Calculated properties

1. Rb-Cd-Pb compound Rb₂CdPb in Cmcm, no. 63: r2SCAN cell volume per atom 43.0 Å³/atom
2. cesium indium iodide (CsIn₄I₅) in R3̄m, no. 166: HSE06 cell volume per atom 46.4 Å³/atom
3. half-Heusler HfNiSn: SevenNet-0 (machine-learned potential) cell volume per atom 19.0 Å³/atom; vs expt.: volume 18.77 Å³/atom (diffraction)
4. UPO in P4/nmm, no. 129: PBEsol+U cell volume per atom 15.1 Å³/atom
5. zirconium manganese germanide (ZrMnGe) in I4/mmm, no. 139: r2SCAN cell volume per atom 17.6 Å³/atom
6. Mn-Pt-Ni compound MnPt₂Ni₃ in Pmmm, no. 47, P = 4 GPa: PET-OMat-S (machine-learned potential) cell volume per atom 12.6 Å³/atom
7. Ba-Zn-Bi compound Ba₂ZnBi₂ in Ibam, no. 72, uniaxial [010] strain of -1.2%: r2SCAN cell volume per atom 37.7 Å³/atom; vs expt.: unstrained Ba2ZnBi2 (Ibam): volume 36.96 Å³/atom (200 K, diffraction)
8. strontium vanadium boride (SrVB₄) in P6/mmm, no. 191: PBEsol cell volume per atom 10.2 Å³/atom
9. Nb3V in Cmcm, -3% uniaxial strain along [001]: r2SCAN cell volume per atom 16.7 Å³/atom
10. Ru-Ir-Co compound Ru₂Ir₉Co in P4/mmm, no. 123, +2.4% (001) biaxial strain: PBEsol cell volume per atom 14.0 Å³/atom
11. C₆H₁₀N₂O₄ in Ibam, no. 72, P = 6 GPa: r2SCAN+D3(BJ) cell volume per atom 6.8 Å³/atom; vs expt.: C6H10N2O4 (Ibam) at ambient pressure: volume 8.17 Å³/atom (293 K, diffraction)
12. calcium hafnium lead oxide (CaHfPb₂O₆) in F4̄3m, no. 216: r2SCAN+rVV10 cell volume per atom 14.2 Å³/atom
13. manganese selenide (MnSe) in P6₃/mmc, no. 194, parallel spin configuration: PBEsol cell volume per atom 17.3 Å³/atom; vs expt.: MnSe (P63mc): volume 24.70 Å³/atom (diffraction)
14. Cs₃RbOI₂ in Immm, no. 71: PBEsol cell volume per atom 43.8 Å³/atom
15. yttrium boride (YB) in Cmcm, no. 63: HSE06 cell volume per atom 18.4 Å³/atom
16. Sn₄Si₇C in Pm, no. 6, -1% (010) biaxial strain: PBEsol cell volume per atom 21.8 Å³/atom
17. Fe-Pt-Pd compound Fe₂Pt₃Pd₂ in C2/m, no. 12: MACE-MPA-0 (machine-learned potential) cell volume per atom 14.7 Å³/atom
18. bcc Sb: r2SCAN cell volume per atom 26.9 Å³/atom; vs expt.: Sb (R-3m): volume 30.14 Å³/atom (diffraction)
19. rhombohedral Bi, uniaxial [112̄0] strain of -0.75%: PBEsol cell volume per atom 34.4 Å³/atom; vs expt.: unstrained Bi (R-3m): volume 35.07 Å³/atom (78 K, diffraction)
20. HfTaS3Se in Cm: rev-vdW-DF2 cell volume per atom 21.1 Å³/atom
21. Ca₂ZnO₂I₂ in C2/m, no. 12: r2SCAN cell volume per atom 23.3 Å³/atom
22. wurtzite BP: PBE0-1/3 cell volume per atom 11.5 Å³/atom; vs expt.: BP (F-43m): volume 11.68 Å³/atom (diffraction)
23. yttrium ruthenium tin germanide (Y₃RuSn₃Ge₂) in P6̄2m, no. 189, uniaxial [11̄00] strain of -1.5%: r2SCAN cell volume per atom 22.7 Å³/atom
24. Ca-La-Au-Cu compound CaLaAuCu in F4̄3m, no. 216: SCAN+rVV10 cell volume per atom 23.6 Å³/atom